Calculations on a neutral As monovacancy (V_As) in orthorhombic In2AlP2As in Imm2, orthorhombic (cell size N_atoms = 30) with vdW-DF-cx yield a calculated largest gap near E_F of 0.939 eV and a calculated ε(lowest unoccupied) − ε(highest occupied) of 0.000 eV.

In the lab, undoped BiSI (Pnma) shows a band gap of 1.59 eV. With HSE06@PBE, we obtain for a Te atom occupying an I lattice site (Te_I) in demicheleite-(I) (bismuth sulfoiodide) (substituted fraction x = 1/8) a calculated largest gap near E_F of 1.135 eV, a calculated ε(lowest unoccupied) − ε(highest occupied) of 0.783 eV, a M_tot per cell of 1 μ_B and a maximum atom-resolved spin moment of 0.308 μ_B.

With PBE, we obtain for a Zn atom occupying a Ga lattice site (Zn_Ga) in orthorhombic InGaAlP3 in C222_1, orthorhombic (substituted fraction x = 1/4) a calculated largest gap near E_F of 1.534 eV and a calculated ε(lowest unoccupied) − ε(highest occupied) of 0.000 eV.

In the lab, undoped Si3N4 (amorphous) shows a band gap of 5.0 eV (298 K). With PBE, we obtain for a Ge atom occupying a Si lattice site (Ge_Si) in β-silicon nitride (substituted fraction x = 1/12) a calculated largest gap near E_F of 3.988 eV and a calculated ε(lowest unoccupied) − ε(highest occupied) of 3.988 eV.